First-principles data

Within DFT-PBEsol, HfZr3Al2 (space group P-3m1) is found to have a ΔHf of -0.35 eV per atom.

triclinic Hg₄Cd₂SeS₅ (space group P1, triclinic) was studied in SOGGA11, where its ΔHf equals -0.32 eV per atom.

Within PET-OMat-S (machine-learned potential), InGaAlSb3 (space group P3m1) is found to have a ΔHf of -0.12 eV per atom.

orthorhombic BiSbTe₃ (space group Pmn2₁, orthorhombic) was studied in r²SCAN+D3(BJ), where its ΔHf equals -0.16 eV per atom.

Within DFT-HSE06, Ba2CdBi2 (space group Cmc21) is found to have a ΔHf of -0.93 eV per atom.

Within BEEF-vdW, rhombohedral Ga₂ZnRuSc₄ (space group R3̄m, rhombohedral) (remark: doubtful: it includes the strain energy of another functional's geometry) is found to have a ΔHf of -0.57 eV per atom.

Within HSE06+D3(BJ), Cu2Sb2S5 (space group C2/m) (remark: doubtful: it includes the strain energy of another functional's geometry) is found to have a ΔHf of -0.20 eV per atom.

monoclinic Hg₄SeS₃ (space group Cm, monoclinic) was studied in MACE-MPA-0 (machine-learned potential), where its ΔHf equals -0.15 eV per atom.

Within LAK, Sc2CuAuGa2 (space group Pmc21) (remark: doubtful: it includes the strain energy of another functional's geometry) is found to have a ΔHf of -0.61 eV per atom.

monoclinic Nb₂HfTe₆ (space group C2/m, monoclinic) was studied in rVV10, where its ΔHf equals -0.46 eV per atom.

Within DFT-r2SCAN, Sr4CaS5 (space group I4/mmm) is found to have a ΔHf of -2.47 eV per atom.

Within optB88-vdW, tetragonal AlNi₂Nb (space group P4/mmm, tetragonal) (remark: doubtful: it includes the strain energy of another functional's geometry) is found to have a ΔHf of -0.43 eV per atom.

tetragonal Cu₃La₂Ca (space group P4/mmm, tetragonal) was studied in DFT-r2SCAN, where its ΔHf equals -0.09 eV per atom.

tetragonal ZrHfSiGeO₈ (space group I4̄m2, tetragonal) was studied in optB88-vdW, where its ΔHf equals -3.12 eV per atom.

Within optB88-vdW, orthorhombic GaBa₄O (space group Pmn2₁, orthorhombic) (remark: doubtful: it includes the strain energy of another functional's geometry) is found to have a ΔHf of -1.10 eV per atom.

A 2D sheet of monoclinic BiTeSe₄ (space group P2/m, monoclinic) (1 layer) was studied in rVV10, where its ΔHf equals 0.07 eV per atom.

Within DFT-r2SCAN, monoclinic Zr₃Hf₂InN₄ (space group C2/m, monoclinic) is found to have a ΔHf of -1.04 eV per atom.

Within r²SCAN+SOC, Zr8C4N (space group R-3m) (remark: doubtful: it includes the strain energy of another functional's geometry) is found to have a ΔHf of -1.04 eV per atom.

Within DFT-HSE06, tetragonal Ru₂BaBP (space group I4mm, tetragonal) (remark: doubtful: it includes the strain energy of another functional's geometry) is found to have a ΔHf of -0.76 eV per atom.

Within r²SCAN+rVV10, hexagonal AlCo₃Zr₂ (space group P6₃/mmc, hexagonal) is found to have a ΔHf of -0.35 eV per atom.

Within DFT (LDA), orthorhombic SrPb₃O₄ (space group Cmmm, orthorhombic) is found to have a ΔHf of -1.73 eV per atom.

tetragonal In₅AlRb₄ (space group I4mm, tetragonal) was studied in TM (remark: doubtful: it includes the strain energy of another functional's geometry), where its ΔHf equals -0.05 eV per atom.

SrCaNH (space group Imma) was studied in vdW-DF3-opt2, where its ΔHf equals -0.87 eV per atom.

KNaCd2Sb2 (space group P-3m1) was studied in DFT-HSE06, where its ΔHf equals -0.43 eV per atom.

monoclinic ZnLiKTe₂ (space group C2/m, monoclinic) was studied in SevenNet-0 (machine-learned potential), where its ΔHf equals -0.87 eV per atom.

trigonal Mo₂TaN₃ (space group P3̄1m, trigonal) was studied in DFT-r2SCAN, where its ΔHf equals -0.69 eV per atom.

Within PET-MAD-S 1.6 (machine-learned potential), V2AlC (space group R3m) is found to have a ΔHf of -0.59 eV per atom. When V2AlC (P63/mmc) is measured, the formation enthalpy is -188 kJ/mol (give or take 0.037, at 298 K, from a reaction's equilibrium temperature).

Within DFT-HSE06, trigonal Ni₂ZrLaGe₂ (space group P3̄m1, trigonal) (remark: doubtful: it includes the strain energy of another functional's geometry) is found to have a ΔHf of -0.86 eV per atom.

hexagonal BiMg₅ (space group P6̄2m, hexagonal) was studied in DFT-r2SCAN, where its ΔHf equals -0.01 eV per atom.

monoclinic CuIrS₃ (space group C2/m, monoclinic) was studied in optPBE-vdW (remark: doubtful: it includes the strain energy of another functional's geometry), where its ΔHf equals -0.37 eV per atom.

AgInTeSe (space group Pc) was studied in DFT-HSE06, where its ΔHf equals -0.48 eV per atom.

MoRh4Pt4 (space group I4/mmm) was studied in DFT-r2SCAN, where its ΔHf equals -0.20 eV per atom.